Simulation summary

Compound, Space group, System, Theory, Remark, Result, experiment
triclinic Li6Sb2Se3S3, "P1, #1", -, PBEsol, -, directionally averaged hole effective mass (harmonic mean) 1.121 m_e; mixing enthalpy with respect to R-3 Li3SbS3 and R-3 Li3SbSe3 4.425 meV/atom, -
tetragonal BeTeO4, "I-4, #82", -, HSE06, -, calculated width of the largest electronic gap close to E_F 4.749 eV; calculated energy separation between the highest filled and lowest empty states 4.749 eV, -
zinc-blende ZnSe, F-43m, "(110) surface, 10.1 Å film", PBEsol+D3(BJ), -, electron affinity 4.03 eV, "electron affinity = 4.12 eV ((110) face, photoemission ionisation energy minus band gap)"
orthorhombic Zr2TiN3, "Immm, #71", -, PBEsol, -, a-axis lattice constant 3.146 Å; b 4.462 Å; c 9.428 Å, -
clausthalite (lead(II) selenide), -, "(001) slab, 12.4 Å film", LDA, -, surface energy σ 0.31 J/m2, -
WMo2Si6, Immm, "(001) surface, 9.6 Å film", RPBE, doubtful: it includes the strain energy of another functional's geometry, surface energy σ 2.46 J/m2, -
orthorhombic FeCo2NiB2 (110) surface, "Fmm2, #42", 3.6 Å film, BLYP, -, work function Φ 3.99 eV, -
monoclinic TiNbCN (010) surface, "C2/m, #12", 7.7 Å film, PBEsol, -, work function Φ 3.60 eV, -
hexagonal TiMoAlC, "P-6m2, #187", "neutral Ti vacancy, 32-atom cell, from the pure elements", PBE, doubtful: it includes the strain energy of another functional's geometry, defect formation energy 4.00 eV, -
rhombohedral GeGaSbTe4, "R3m, #160", "two-dimensional structure, 1 layer", optB88-vdW, doubtful: the gap is so narrow that the bands may be crossed or inverted, calculated lowest direct bandgap 0.483 eV, -
monoclinic Ti2V2CN, "C2/m, #12", -, PBEsol, -, cell volume per atom 11.5 Å^3/atom, -
rhombohedral Mg4SiGe (11-20) surface, "R-3m, #166", 9.0 Å film, PBE, -, mean NN distance 2.715 Å; slab thickness between the outermost nuclei 6.928 Å; minimum distance between any two atoms 2.680 Å, -
L10 iron platinum (110) surface, -, 5.7 Å film, PBEsol, -, total magnetic moment per atom 1.77 μB per atom, -
monoclinic Ni3Al4, "C2/m, #12", -, EAM (force field), -, bulk modulus 135 GPa, -
orthorhombic nickel monosilicide (NiSi), "Pmmn, #59", "(010) slab, 9.8 Å film", AM05, -, surface energy σ 2.13 J/m2, -
orthorhombic W2MoSi6, "C222, #21", "neutral Mo-on-W antisite, 36-atom cell, from the pure elements", PBE, -, defect formation energy -0.59 eV, -